First-principles data

CuNiCl3I (space group P1) / HSE (remark: not the ground state; doubtful) / calculated band gap 0.78 eV
ordered Zr<sub>1.5</sub>Ti<sub>0.5</sub>TaGe<sub>2</sub> (space group Amm2) / rev-vdW-DF2 (remark: doubtful: it includes the strain energy of another functional's geometry) / energy of formation -0.62 eV per atom
1T-hafnium diselenide, strained +3.38% in shear between [11-20] and [1-100] / GW (G0W0 from HSE06) / calculated smallest direct gap 2.338 eV [measured: unstrained HfSe2 (1T, P-3m1): smallest direct gap = 2.02 eV (reflectivity)]
Hf<sub>3</sub>SSe<sub>3</sub>Te<sub>2</sub> (space group P3m1) / N12-SX / density of states within about 0.2 eV of the Fermi level 0.099 states/eV per atom